r2SCAN+rVV10 predicts that Mn5Mo2 [I4/mmm] (remark: doubtful) has a total magnetic moment per atom of 2.12 Bohr magnetons per atom.

DFT (PBEsol) gives MnAg5Al [P4/mmm] a total magnetic moment per atom of 0.00 Bohr magnetons per atom.

DFT (r2SCAN) predicts that RhCo4Ga5 [P4/mmm] (+0.5% uniaxial strain parallel to [001]) has a total magnetic moment per atom of 0.19 Bohr magnetons per atom.

PBEsol+SOC gives Ti17O47 [P2/m] a total magnetic moment per atom of 0.41 Bohr magnetons per atom.

DFT (PBEsol) gives MgMnSi [P4/nmm] a total magnetic moment per atom of 0.56 Bohr magnetons per atom.

DFT (r2SCAN) gives Co4IrNiAl6 [P4mm] (remark: doubtful) a total magnetic moment per atom of 0.10 Bohr magnetons per atom.

DFT (PBEsol) predicts that Ti6Co5Ir [Immm] (-2% uniaxial strain along [010]) has a total magnetic moment per atom of 0.37 Bohr magnetons per atom.

DFT-LDA predicts that Ir2Co7Ni [P3m1] (under 10 GPa) has a total magnetic moment per atom of 1.06 Bohr magnetons per atom.

HSE06+SOC predicts that NdSCl [P4/nmm] has a total magnetic moment per atom of 0.98 Bohr magnetons per atom.

Measurements on FePt (P4/mmm) find a net moment of 1.7 μB/atom. TPSS predicts that fct iron platinum has a total magnetic moment per atom of 1.68 Bohr magnetons per atom.

WC predicts that FeIr2Zn [P4/mmm] ((001) plane strained biaxially by +2%) has a total magnetic moment per atom of 0.00 Bohr magnetons per atom.

SCAN+rVV10 predicts that FeCo7 [P-6m2] has a total magnetic moment per atom of 1.86 Bohr magnetons per atom.

HISS gives Co11Si5 [Pm-3m] a total magnetic moment per atom of 0.70 Bohr magnetons per atom.

DFT (PBEsol) gives V2FeIr3 [Cmmm] a total magnetic moment per atom of 0.05 Bohr magnetons per atom.

WC gives Sc3CoCu2 [P4/mmm] a total magnetic moment per atom of 0.04 Bohr magnetons per atom.

v2-sregTM predicts that RuFeCoGa [P-42m] has a total magnetic moment per atom of 1.06 Bohr magnetons per atom.

DFT (PBEsol) predicts that TiCu2Al [P4/mmm] has a total magnetic moment per atom of 0.17 Bohr magnetons per atom.

DFT (r2SCAN) gives YFe2Ge2 [I4/mmm] (on the lattice of YPt2Ge2) a total magnetic moment per atom of 1.06 Bohr magnetons per atom.

DFT-LDA gives MnNF [Pmn21] a total magnetic moment per atom of 0.00 Bohr magnetons per atom.

r2SCAN+rVV10 gives BiTl2FeO6 [R3] (remark: not the ground state) a total magnetic moment per atom of 0.50 Bohr magnetons per atom.

DFT (r2SCAN) gives VCo5Ga6 [Immm] a total magnetic moment per atom of 0.37 Bohr magnetons per atom.

optPBE-vdW gives IrRhNiAg [Cmm2] a total magnetic moment per atom of 0.24 Bohr magnetons per atom.

hybrid DFT (HSE06) gives Pr2Zr2O5S2 [I4/mmm] (under 5 GPa) a total magnetic moment per atom of 0.36 Bohr magnetons per atom.

HSE12s gives Fe2S3N [Pm] a total magnetic moment per atom of 0.17 Bohr magnetons per atom.

DFT (PBEsol) gives Mo3CoPt2Ni2 [Pmmm] a total magnetic moment per atom of 0.04 Bohr magnetons per atom.

OFR2 predicts that FeNi7B4 [Cmm2] has a total magnetic moment per atom of 0.18 Bohr magnetons per atom.

HSE06+D3(BJ) gives C20H16Br4FeS8Se8 [P-1] (uniaxially strained by +1% along [010], zero transverse strain) a total magnetic moment per atom of 0.09 Bohr magnetons per atom.

hybrid DFT (HSE06) predicts that FePdCu2 [I-4m2] (magnetic configuration: parallel) has a total magnetic moment per atom of 0.86 Bohr magnetons per atom.

BEEF-vdW predicts that VO [I-4m2] has a total magnetic moment per atom of 0.00 Bohr magnetons per atom.

WC gives MnReB8 [P2/m] a total magnetic moment per atom of 0.06 Bohr magnetons per atom.

AM05 predicts that FeW3 [Fm-3m] has a total magnetic moment per atom of 0.48 Bohr magnetons per atom.

DFT (r2SCAN) predicts that Tl4MnSnF12 [R-3m] (under 8 GPa) has a total magnetic moment per atom of 0.17 Bohr magnetons per atom.